Calculated properties

Task: estimate the r²SCAN result for the Mg-Co-Sn compound Mg2CoSn [P6_3/mmc, no. 194].
Answer: DOS near EF (about ±0.2 eV) 0.552 states/eV per atom

Task: estimate the MS-B86bl result for the Ti-Cu compound Ti3Cu4 [I4/mmm, no. 139].
Answer: DOS near EF (about ±0.2 eV) 0.418 states/eV per atom, spin polarization near EF -3.23 % and maximum spin magnetic moment on a single atom 0.346 Bohr magnetons
Measurements on it find an ordered moment of 0.17 μB (single crystal, for Ti, 5 K, single-crystal neutron diffraction).

Task: estimate the r²SCAN result for the Hf-Ta-W-Mo compound HfTaWMo [Cmm2, no. 35].
Answer: DOS near EF (about ±0.2 eV) 0.945 states/eV per atom, average vF 4.490 10⁵ m/s, direction-averaged Drude plasma frequency 6.580 eV and direction-averaged ρλ 7.047 10⁻¹⁶ Ω m²

Task: estimate the r²SCAN result for CSi3 [P6_3mc, no. 186].
Answer: DOS near EF (about ±0.2 eV) 0.134 states/eV per atom

Q: What does r²SCAN give for cobalt hafnium niobium silicide (Co4HfNbSi4) [Cmmm, no. 65] (+2.4% uniaxial strain along [100], other dimensions held)?
A: The DOS near EF (about ±0.2 eV) is 0.449 states/eV per atom, the strain-induced change in total energy is 8.805 meV atom⁻¹ and the uniaxial stress (tension positive) is 8.785 GPa.

Q: What does AM05 give for CMo2N3Ta2 [Pmm2, no. 25]?
A: The DOS near EF (about ±0.2 eV) is 0.340 states/eV per atom.

Task: estimate the HSE06 result for the Zr-Nb-Sn compound ZrNbSn [I4/mmm, no. 139].
Answer: DOS near EF (about ±0.2 eV) 0.430 states/eV per atom

Task: estimate the AM05 result for IrPdO4 [Cmmm] (+0.75% biaxial strain in the (001) plane).
Answer: DOS near EF (about ±0.2 eV) 0.824 states/eV per atom and maximum spin magnetic moment on a single atom 0.000 Bohr magnetons

Task: estimate the r2SCAN+SOC result for LaRh2Zn3 [P6/mmm].
Answer: DOS near EF (about ±0.2 eV) 0.469 states/eV per atom

Task: estimate the BLYP+U result for the Er-Mn-Ir compound ErMnIr4 [F-43m, no. 216] (on the lattice of ErMnCo4).
Answer: DOS near EF (about ±0.2 eV) 2.013 states/eV per atom, spin polarization near EF 6.70 % and maximum spin magnetic moment on a single atom 3.485 Bohr magnetons

Task: estimate the LDA result for the Ta-Cu-Rh-Zn compound TaCuRhZn [I-4m2, no. 119] (remark: doubtful: it relaxed to a cell whose proportions differ from the given one's by over 8%).
Answer: DOS near EF (about ±0.2 eV) 1.127 states/eV per atom and average vF 1.483 10⁵ m/s

Q: What does TM give for the Cr-Mo-Ru compound CrMo3Ru2 [R-3m, no. 166] (-2.4% biaxial strain in the (11-20) plane)?
A: The DOS near EF (about ±0.2 eV) is 0.681 states/eV per atom, the strain-induced change in total energy is 26.65 meV atom⁻¹ and the average in-plane stress (tensile positive) is -12.10 GPa.

Task: estimate the r²SCAN result for the V-W compound V4W [I4/m, no. 87].
Answer: DOS near EF (about ±0.2 eV) 1.330 states/eV per atom

Task: estimate the PBEsol+SOC result for erbium iron silicide (ErFe2Si2) [I4/mmm, no. 139] (+1% biaxial strain in the (001) plane) (remark: doubtful).
Answer: DOS near EF (about ±0.2 eV) 1.990 states/eV per atom

Task: estimate the r2SCAN+SOC result for yttrium indium tin carbide (Y6InSnC2) [Fm-3m, no. 225] (on the lattice of Y6SnGeC2).
Answer: DOS near EF (about ±0.2 eV) 0.287 states/eV per atom

Task: estimate the HSE06 result for φ-AgIn2 [I4/mcm] (-4.5% biaxial strain in the (110) plane, other dimensions held).
Answer: DOS near EF (about ±0.2 eV) 0.267 states/eV per atom, strain-induced change in total energy 40.06 meV atom⁻¹ and average in-plane stress (tensile positive) -7.555 GPa